Calculated properties

NbHfO₄ in C2/m was studied in r2SCAN, where its bulk modulus B_0 equals 216 GPa.

Within r2SCAN, ordered Zr₀.₇₅Ti₀.₂₅O₂ in I4̄2m is found to have a net magnetic moment μ of 0.00 Bohr magnetons per atom.

Within r2SCAN, AlYGeO₅ in Pbam is found to have a bulk modulus B_0 of 199 GPa.

Within HSE06, Ti₄CaSr₃O₁₂ in Pm is found to have a formation energy from the elements of -3.27 eV per atom.

Within HSE06, RuAlO₄ in P2₁/c is found to have a theoretical band gap E_g of 1.76 eV.

In₂Ca₅As₆ in Pbam was studied in HSE06, where its theoretical band gap E_g equals 0.93 eV.

Within r²SCAN+rVV10, the (0001) surface plane of Sc₈C₃N in R3̄m is found to have an electron work function of 4.37 eV.

Rb4In2Te5 in P-1 was studied in r²SCAN+rVV10, where its formation energy from the elements equals -0.99 eV per atom.

The (520) surface plane of cubic PtBaAs was studied in r2SCAN, where its E_surf equals 0.66 J/m2.

The (010) surface plane of AuCa in Cmcm was studied in r²SCAN+rVV10, where its electron work function equals 2.76 eV.

Within r2SCAN, the (112̄2) surface plane of BeCaO₂ in P3₁21 is found to have an E_surf of 1.46 J/m2.

Within r2SCAN, Sr3MgSi2O8 in C2/c is found to have a G-modulus of 65 GPa and a Young's modulus E of 163 GPa.

Within r2SCAN, Zr₈C₄O₃ in C2/m is found to have a calculated density of 6.80 g/cm^3, a decomposition energy ΔE_d (compound minus competing phases) of 50 meV/atom, a cohesive energy (E_coh) of 7.34 eV per atom and a total DOS at the Fermi energy of 0.34 per eV per atom.

titanium dioxide-II in Pbcn was studied in r2SCAN, where its formation energy from the elements equals -3.33 eV per atom. When TiO2 (phase not stated) is measured, the formation enthalpy is -3.151 eV/atom (298 K).

Within r²SCAN+rVV10, SnHgK₂Se₄ in I4̄2m is found to have a theoretical band gap E_g of 1.92 eV. In the lab, SnHgK2Se4 (tetragonal) shows a band gap of 2.01 eV.

Rb₂Mo₃O₁₀ (rubidium trimolybdate) in C2/c was studied in the Bethe-Salpeter equation (on r²SCAN's bands), where its BSE binding energy of the lowest singlet exciton equals 2.421 eV, its energy of the first bright exciton relative to the lowest singlet exciton equals 793 meV, its energy of the first non-dark singlet exciton relative to the lowest singlet equals 3 meV, its total oscillator strength density of the lowest-lying bright exciton equals 0.32 per nm³, its oscillator strength of the first bright exciton along its strongest polarization direction equals 1.0 per nm³ and its exciton singlet–triplet splitting equals 360.9 meV.

Cs₂Mg(SeO₄)₂·6H₂O in P2₁/c was studied in r2SCAN, where its formation energy from the elements equals -1.28 eV per atom.

Within r2SCAN, GdP₅ in P2₁/m is found to have a formation energy from the elements of -0.64 eV per atom.

The (100) surface plane of Ti₄Sr₃RaO₁₂ in I4mm was studied in r²SCAN+rVV10 (remark: from the mean of two faces 3.1 eV apart), where its electron affinity (semilocal DFT) equals 2.80 eV and its ionisation energy I at the semilocal level equals 5.06 eV.

Within r2SCAN, beta-barium hexafluorozirconate is found to have a mean atomic volume of 15.0 Å³ per atom. In experiments on it, the volume is 15.02 Å³/atom (293 K, diffraction).

The (112̄0) surface plane of ordered Zr₀.₂₅Ti₀.₇₅ in P6₃/mmc was studied in r2SCAN, where its electron work function equals 3.41 eV.

Al₂AsSe in P4/mmm was studied in r2SCAN, where its formation energy from the elements equals -0.43 eV per atom.

Within r2SCAN, Co₂TaB₂ in C2/m is found to have a mean atomic volume of 10.0 Å³ per atom.

YLa₃O in Pm3̄m was studied in r²SCAN+rVV10, where its formation energy from the elements equals -1.25 eV per atom.

Within G₀W₀@r²SCAN (with r²SCAN's spin-orbit coupling added), Sn₃Ti₂O₁₀ in Cmm2 is found to have a theoretical G₀W₀+SOC gap difference E_g(direct) − E_g(fundamental) of 0.00 eV.

Y2MgTe in Cmcm was studied in r²SCAN+rVV10, where its net magnetic moment μ equals 0.00 Bohr magnetons per atom.

Within r²SCAN+rVV10, the (0001) surface plane of zirconium tin carbide MAX phase is found to have an E_surf of 2.12 J/m2.

NiTmSi₂ in Cmcm was studied in r2SCAN, where its formation energy from the elements equals -0.86 eV per atom.

A neutral zinc-site vacancy in lyonsite-type Mo₃Zn₂Li₂O₁₂ (Zn-rich) was studied in r²SCAN+U, where its defect formation enthalpy ΔH_f equals 6.87 eV.

RbIr2Sb2 in I4/mmm was studied in r²SCAN+rVV10, where its G-modulus equals 32 GPa and its Young's modulus E equals 79 GPa.

Within r2SCAN, the (100) surface of CuPSe in Pnma is found to have an electron work function of 4.56 eV.

Within r2SCAN, CuPd₃La₄ in Pmm2 (face: (0 0 1)) is found to have an average surface energy of the equilibrium crystal shape of 0.85 J/m2, a Wulff area ratio A_{hkl}/A_total for the dominant form of 43 %, an equilibrium crystal shape (ECS) flatness of 1.14, a crystal elongation from the Wulff construction of 1.05, an equilibrium morphology sphericity of 0.91 and an E_form (5 nm NP) of -0.485 eV per atom.